DFT results

In experiments on the (001) surface of Ta (Im-3m), the work function is 4.15 eV (single crystal, (001) face). The (001) surface of Ta (Im-3m) (14.8 Å film) was studied in PBEsol, where its WF equals 3.90 eV.
A Sb-for-Se substitution (next to 2 Mo and 1 W) in a sheet of WMoSe₄ (tungsten molybdenum selenide) (1/24 substitution) was studied in PBEsol, where its WF equals 5.16 eV.
Within PBEsol, a (110) slab of Fe-Pt-Ni compound Fe₂PtNi (Pmmm, #47) (d_slab = 4.2 Å) is found to have a WF of 5.00 eV.
Within PBEsol, L12 Mg₃Sn(111) surface (d_slab = 7.7 Å) is found to have a WF of 3.85 eV.
In the lab, the (001) surface of Ni (Fm-3m) shows a work function of 5.22 eV ((001) face). The (001) surface of Ni (Fm-3m) (8.7 Å film) was studied in PBE, where its WF equals 4.94 eV.
Experimentally, VSe2 (P-3m1) has a work function of 5 eV (film, 1 layer, 300 K, synchrotron photoemission). A free-standing 2D crystal of vanadium diselenide (P3̄m1, #164) (5L) was studied in r²SCAN+rVV10, where its WF equals 5.21 eV.
A (001) slab of Ta₂NbSi₆ (tantalum niobium silicide) (C222, #21) (d_slab = 19.8 Å) was studied in PBEsol, where its WF equals 4.27 eV.
A (112̄0) slab of Be₂YTaSi₂ (beryllium yttrium tantalum silicide) (P3̄m1, #164) (d_slab = 5.6 Å) was studied in PBEsol, where its WF equals 4.35 eV.